First-principles data

SrCaNi2Sn2Ge4 [Amm2], 1 + 1 superlattice | PET-OMat-S (machine-learned potential) | average volume per atom 21.0 Å³/atom
Hf3Zr3PtPd [R-3, no. 148], superlattice, 2/2 stacking | PET-OMat-S (machine-learned potential) | average volume per atom 20.2 Å³/atom
MnCu4ZnGa2 [P4/mmm, no. 123] | GGA-PBEsol | average volume per atom 12.5 Å³/atom
SnSiO4 [Cmmm, no. 65] | rigid-ion Morse (force field) | average volume per atom 10.1 Å³/atom
D023 TiAl3 [I4/mmm, no. 139] | PET-OMat-S (machine-learned potential) | average volume per atom 15.8 Å³/atom
CoNiIr4Si4 [P-3m1, no. 164], superlattice, 2/2 stacking | r²SCAN+rVV10 | average volume per atom 13.2 Å³/atom
Ca6Mg2CN [P4/mmm, no. 123], superlattice, 2/2 stacking | GGA-PBEsol | average volume per atom 25.5 Å³/atom
YSeS [Pmmn, no. 59], superlattice, 2/2 stacking | r²SCAN | average volume per atom 24.3 Å³/atom
MnNbCo4 [Pmma, no. 51], superlattice, 2/2 stacking | r²SCAN | average volume per atom 12.6 Å³/atom
TaPd [P4/nmm, no. 129] | PET-MAD-S 1.6 (machine-learned potential) | average volume per atom 16.4 Å³/atom
Nb5RuGe2 [P-4m2, no. 115] | r²SCAN | average volume per atom 16.3 Å³/atom
Cs2KCu3AsP [R3m, no. 160] | GGA-PBEsol | average volume per atom 27.5 Å³/atom
Fe2CoPt [I4/mmm] | BEEF-vdW | average volume per atom 12.9 Å³/atom
AgPO2 [Pm, no. 6] | DFT-LDA | average volume per atom 13.9 Å³/atom
KRuO3 [Pm-3m, no. 221] | r²SCAN | average volume per atom 11.6 Å³/atom
Hf2Au2InGa [R3m, no. 160], superlattice, 1/1 stacking | r²SCAN | average volume per atom 21.0 Å³/atom
Mg2Zn2S2SeTe [Pmm2, no. 25], superlattice, 1/1 stacking | r²SCAN | average volume per atom 24.2 Å³/atom
NbSeSH [P3m1, no. 156], superlattice, 3/3 stacking | HSE06+D3(BJ) | average volume per atom 14.7 Å³/atom
LaYN2 [P4/nmm, no. 129], superlattice, 2/2 stacking | GGA-PBEsol | average volume per atom 16.3 Å³/atom
B4SbAsP2 [Pm, no. 6], superlattice, 2/2 stacking | PET-OMat-S (machine-learned potential) | average volume per atom 13.8 Å³/atom
HfZrTi2Ge2 [P4mm], 1 + 1 superlattice | GGA-PBEsol | average volume per atom 17.4 Å³/atom
V4MoWMnFe [Pmm2, no. 25], superlattice, 1/1 stacking | HISS | average volume per atom 12.8 Å³/atom
δ′-NbN [P63/mmc, no. 194] | HISS | average volume per atom 10.4 Å³/atom; vs measured: volume 10.55 Å³/atom (diffraction)
hcp Au [P63/mmc] | DFT-LDA | average volume per atom 16.9 Å³/atom; vs measured: volume 17.77 Å³/atom (diffraction)